Computed values

At the HSE06 level, neutral interstitial Tl in CsTlBr2 in R-3m, No. 166 (28-atom cell) shows a calculated widest gap near the Fermi level of 2.524 eV, a calculated gap between filled and empty levels of 1.021 eV, a net spin moment of the cell of 1 μB and a largest spin moment on one atom of 0.126 μB. According to GGA-PBEsol, NaScP2S6 in Fdd2 has a calculated widest gap near the Fermi level of 2.587 eV and a calculated gap between filled and empty levels of 2.587 eV. At the HSE06 level, InGaPAs in R3m, No. 160 shows a calculated widest gap near the Fermi level of 0.864 eV and a calculated gap between filled and empty levels of 0.864 eV. According to optPBE-vdW, substitutional As on the P site (site 2 of 2) in alpha-triphosphorus pentanitride in C2/c, No. 15 (8.33% As) has a calculated widest gap near the Fermi level of 3.572 eV and a calculated gap between filled and empty levels of 3.572 eV. As measured, P3N5 (amorphous) has an optical gap of 5.1 eV (film, approximate value). At the HSE06 level, substitutional Bi on the Ge site in rhombohedral germanium telluride (1 in 27) (remark: doubtful: the k-mesh, or the interpolation on it, may be too coarse) shows a calculated widest gap near the Fermi level of 0.769 eV. In the lab, undoped GeTe (distorted rock salt, R3m) shows a band gap of 0.6 eV. At the DSH level, Ca2VO3 in C2/m shows a calculated widest gap near the Fermi level of 3.973 eV, a calculated gap between filled and empty levels of 3.973 eV and a largest spin moment on one atom of 2.462 μB. At the HSE06 level, a neutral Al vacancy in InAlB2N4 in Pmm2 (32-atom cell) (remark: doubtful) shows a calculated widest gap near the Fermi level of 1.376 eV. At the GGA-PBEsol level, substitutional Ga on the Ag site in silver aluminate in Pna2_1, No. 33 (25% Ga) shows a calculated widest gap near the Fermi level of 1.094 eV and a calculated gap between filled and empty levels of 1.094 eV. Measurements on undoped AgAlO2 (Pna21) find a band gap of 2.95 eV (powder). According to HSE06, Hf substituting for W (5-fold site) in La2W2O9 in P-1 (1 in 4) has a calculated widest gap near the Fermi level of 2.432 eV, a calculated gap between filled and empty levels of 2.070 eV, a net spin moment of the cell of 2 μB and a largest spin moment on one atom of 0.776 μB. According to MN12-SX, a neutral P antisite on the Ga site (site 2 of 3) in Ga3Al4P6As in Cm, No. 8 (28-atom cell) has a calculated widest gap near the Fermi level of 1.147 eV and a calculated gap between filled and empty levels of 0.304 eV. At the HSE06 level, substitutional Ga on the Mg site in bridgmanite (magnesium metasilicate) in Pnma, No. 62 (1 in 8) shows a calculated widest gap near the Fermi level of 4.492 eV, a calculated gap between filled and empty levels of 1.566 eV, a net spin moment of the cell of 1 μB and a largest spin moment on one atom of 0.305 μB. In experiments on undoped MgSiO3 (enstatite, Pbca), the band gap is 8.8 eV (300 K, normal-incidence specular reflectance). According to AM05, substitutional In on the Zn site in a sheet of SnZnSSe (1 in 9) has a calculated widest gap near the Fermi level of 1.206 eV and a calculated gap between filled and empty levels of 0.000 eV. At the B1WC level, substitutional N on the O site (site 3 of 3) in Y2ZrO5 in C2/c, No. 15 (1 in 20) (remark: doubtful) shows a calculated widest gap near the Fermi level of 2.566 eV. According to HSE06, RaSr2F6 in I4/mmm, No. 139 has a calculated widest gap near the Fermi level of 7.981 eV and a calculated gap between filled and empty levels of 7.981 eV. According to optB86b-vdW, a neutral missing Cd atom (next to 2 S, 1 Se and 1 Te) in Cd6S2Se3Te in P31m, No. 157 (36-atom cell) (remark: doubtful: the moment doesn't fit the electron count, so bands are partly filled on this k-mesh) has a calculated widest gap near the Fermi level of 0.693 eV and a calculated gap between filled and empty levels of 0.000 eV. At the GGA-PBEsol level, Cd4S3Te in Pm shows a calculated widest gap near the Fermi level of 0.312 eV and a calculated gap between filled and empty levels of 0.312 eV. According to mBJ, substitutional F on the O site (site 1 of 7) in Al2Ti2GeO9 in C2/m, No. 12 (1 in 18) has a calculated widest gap near the Fermi level of 2.584 eV and a calculated gap between filled and empty levels of 0.933 eV. According to HSE06, substitutional C on the O site (site 2 of 8) in triclinic bismuth tantalate (3.12% C) has a calculated widest gap near the Fermi level of 2.147 eV, a calculated gap between filled and empty levels of 2.147 eV and a net spin moment of the cell of 2 μB. As measured, undoped BiTaO4 (P-1) has a band gap of 3.06 eV (powder, UV-vis diffuse reflectance). According to GAM, substitutional Cd on the Ni site in wolframite-type nickel molybdate in P2/c, No. 13 (1 in 4) (remark: not the ground state) has a calculated widest gap near the Fermi level of 0.469 eV and a calculated gap between filled and empty levels of 0.469 eV. In the lab, undoped NiMoO4 (P2/c) shows a band gap of 1.7 eV (polycrystal, 295 K, optical reflectance edge). According to r²SCAN, Bi6MoO12 in R-3, No. 148 has a calculated widest gap near the Fermi level of 2.021 eV and a calculated gap between filled and empty levels of 2.021 eV. According to HSEsol, Al4P2AsSb in Amm2 has a calculated widest gap near the Fermi level of 1.008 eV and a calculated gap between filled and empty levels of 1.008 eV. According to HSE06, a neutral missing Sc atom (4-fold site) in YSc4CuS8 in R3m, No. 160 (28-atom cell) has a calculated widest gap near the Fermi level of 2.200 eV and a calculated gap between filled and empty levels of 0.000 eV. At the r²SCAN level, a neutral missing Mg atom in MgGa2SnO6 in R3, No. 146 (40-atom cell) shows a calculated widest gap near the Fermi level of 2.621 eV and a calculated gap between filled and empty levels of 0.188 eV. At the HSE06 level, substitutional Ga on the Hg site (site 3 of 3) in Cd2Hg3Zn2Te7 in P1, No. 1 (1 in 6) shows a calculated widest gap near the Fermi level of 0.695 eV and a calculated gap between filled and empty levels of 0.000 eV. According to HSE06, substitutional Hg on the Au site in CsAuTe2Se in C2/c, No. 15 (1 in 6) has a calculated widest gap near the Fermi level of 1.043 eV and a calculated gap between filled and empty levels of 0.000 eV. According to r²SCAN, a neutral Sc antisite on the Li site in LiSc2NbN4 in Fmm2, No. 42 (32-atom cell) has a calculated widest gap near the Fermi level of 0.209 eV and a calculated gap between filled and empty levels of 0.000 eV. At the HSE06 level, substitutional I on the Se site in K2HgGeSe4 in I-42m, No. 121 (1 in 16) shows a calculated widest gap near the Fermi level of 1.638 eV and a calculated gap between filled and empty levels of 0.000 eV. At the MS1 level, Sn substituting for Pb (site 3 of 3) in Pb3Cd4S5Se2 in P1 (1 in 6) shows a calculated widest gap near the Fermi level of 0.846 eV and a calculated gap between filled and empty levels of 0.846 eV. According to CAM-B3LYP, CsZn4P3 in P4/mmm has a calculated widest gap near the Fermi level of 3.392 eV and a calculated gap between filled and empty levels of 3.392 eV. At the r²SCAN level, a neutral O vacancy in LuScB2O6 in R-3 (40-atom cell) shows a calculated widest gap near the Fermi level of 2.738 eV and a calculated gap between filled and empty levels of 2.738 eV. According to HSE06, PbSn2S2Se in P2_1, No. 4 has a calculated widest gap near the Fermi level of 0.544 eV and a calculated gap between filled and empty levels of 0.544 eV. At the HSEsol level, Zn substituting for Tl in Ra2TlTaO6 in Fm-3m (1 in 4) shows a calculated widest gap near the Fermi level of 3.199 eV, a calculated gap between filled and empty levels of 0.000 eV, a net spin moment of the cell of 1 μB and a largest spin moment on one atom of 0.090 μB.